Simulation summary

Compound, Symmetry, Case, measured, Functional, Remark, Result
olivine LiFeAsO4, Pnma, -, -, PET-OMat-S (machine-learned potential), not the ground state, Hill-averaged shear modulus GH 38.07 GPa; VRH Young's modulus 98.29 GPa; Poisson's ratio νH in the Hill approximation 0.291; aggregate compressional wave velocity VP 5.608 km/s; aggregate shear-wave velocity VS 3.046 km/s; Debye temperature ΘD from the average sound velocity 446.2 K
chromium dichloride, Pnn2, -1.6% biaxial strain parallel to (001), unstrained CrCl2 (Pnnm): density 2.88 g/cm³ (298 K), GGA-PBEsol, -, length of lattice vector a 5.849 Å; cell parameter along the b axis 6.349 Å; cell length c 3.387 Å; theoretical density 3.245 g/cc; average nearest-neighbor distance 2.340 Å; shortest Cl nearest-neighbour distance 2.340 Å
TiMo2CrB4, Amm2, -2% biaxial strain in the (100) plane, -, GGA-PBE, -, V/N 10 Å³/atom
B2NP, P3m1, under uniaxial strain of +1% in the [1-100] direction, -, r²SCAN, without LO-TO splitting, maximum zone-center phonon frequency (no LO-TO splitting) 967 cm^-1
IrMoO5, Amm2, -, -, r²SCAN, -, length of lattice vector a 3.762 Å; cell parameter along the b axis 3.922 Å; cell length c 12.38 Å; theoretical density 6.692 g/cc; average nearest-neighbor distance 1.885 Å; shortest Ir nearest-neighbour distance 1.881 Å
hexagonal Ni2In, P63/mmc, -, -, r²SCAN, doubtful, density of states within about 0.2 eV of the Fermi energy 0.589 states/eV per atom
BaHfMoO6, F-43m, -, -, GGA-PBE, -, length of lattice vector a 8.066 Å; theoretical density 6.426 g/cc; average nearest-neighbor distance 2.057 Å
ordered Mg0.2Zn0.8Se0.4Te0.6, I-4m2, -, -, PET-MAD-S 1.6 (machine-learned potential), -, formation energy -0.8 eV per atom
wurtzite boron nitride, -, -, "BN (hexagonal, AA' stacking, P63/mmc): highest zone-centre phonon 1366 cm⁻¹ (Raman spectroscopy)", PET-OMAD-S (machine-learned potential), without LO-TO splitting, maximum zone-center phonon frequency (no LO-TO splitting) 1132 cm^-1
TiV, R-3m, -, "TiV (alloy, Im-3m): Debye temperature 262 K (calorimetric, low-temperature specific heat)", MEAM (force field), -, Debye temperature ΘD from the average sound velocity 296.5 K
ordered Cd0.5Hg0.5S, R3m, -, -, GGA-PBE, -, length of lattice vector a 4.217 Å; cell length c 20.61 Å; theoretical density 5.920 g/cc; average nearest-neighbor distance 2.575 Å
Cs2OsCl3Br3, Fmm2, -, -, GGA-PBE, -, density of states within about 0.2 eV of the Fermi energy 0.643 states/eV per atom; spin polarization ratio near the Fermi energy -99.97 %; largest on-site spin moment 1.465 μB